| formula | symmetry | system | theory | remark | result | measured |
|---|---|---|---|---|---|---|
| tetragonal ZrCo$_3$Al$_2$ intermetallic | P4/mmm, tetragonal | - | DFT-HSE06 | - | theoretical electronic band gap 0.00 eV | - |
| orthorhombic Mg$_2$Pd$_2$Al intermetallic | Immm, orthorhombic | uniaxial strain ∥ [001]: +0.5% | EAM (force field) | doubtful: it relaxed to a cell whose proportions differ from the given one's by over 8% | atomic volume 19.2 Å³ per atom | - |
| trigonal calcium magnesium telluride (Ca$_2$MgTe$_3$) | P-3m1, trigonal | - | vdW-DF3-opt2 | - | theoretical electronic band gap 1.56 eV | - |
| Co4Cu5 | I4/mmm | on the lattice of Co4Pt5 | DFT-PBEsol | without LO-TO splitting | highest phonon wavenumber at q = 0 (without LO–TO splitting) 181 1/cm | - |
| rhombohedral Sb$_2$Te$_3$ | - | uniaxial strain ∥ [1-100]: -1.6% | r²SCAN+D3(BJ) | - | atomic volume 32.6 Å³ per atom | unstrained Sb2Te3 (R-3m): volume = 31.24 Å³/atom (diffraction) |
| trigonal indium gallium arsenide (InGa$_5$As$_6$) | P31m, trigonal | - | DFT-r2SCAN | without LO-TO splitting | highest phonon wavenumber at q = 0 (without LO–TO splitting) 270 1/cm | - |
| LaRu | Pm-3m | on the lattice of YRu | DFT-HSE06 | - | mean density of states in a window of roughly ±0.2 eV centred on E$_F$ 0.517 states/eV per atom; Fermi velocity averaged over the Fermi surface 8.064 10⁵ m/s | - |
| cubic HfRu$_2$In intermetallic | Fm-3m, cubic | - | DFT-PBEsol | - | bulk modulus B$_0$ 203 GPa | - |
| hexagonal rubidium thallium sulfide (RbTlS$_2$) | P-6m2, hexagonal | - | DFT-HSE06 | - | theoretical direct band gap 2.501 eV | - |
| monoclinic ordered Ca$_2$Al$_{1.5}$Ga$_{0.5}$O$_5$ | C2/m, monoclinic | - | DFT-HSE06 | - | mean interatomic distance between aluminum and its 4 nearest neighbouring atoms 1.815 angstrom; mean interatomic distance between gallium and its 4 nearest neighbouring atoms 1.952 angstrom | - |
| half-Heusler ZrCoBi | - | - | DFT-r2SCAN | - | a 6.184 angstrom; crystal density 10.09 g/cm^3; average nearest-neighbour interatomic distance 2.678 angstrom; smallest first-neighbour distance of zirconium 2.678 angstrom; longest center-to-vertex distance in the Zr coordination polyhedron 2.678 angstrom | a = 6.174 Å (polycrystal, X-ray diffraction) |
| tetragonal PbMg$_4$SeTe$_4$ | I4/mmm, tetragonal | under an applied pressure of 4 GPa | PET-MAD-S 1.6 (machine-learned potential) | - | atomic volume 25.1 Å³ per atom | - |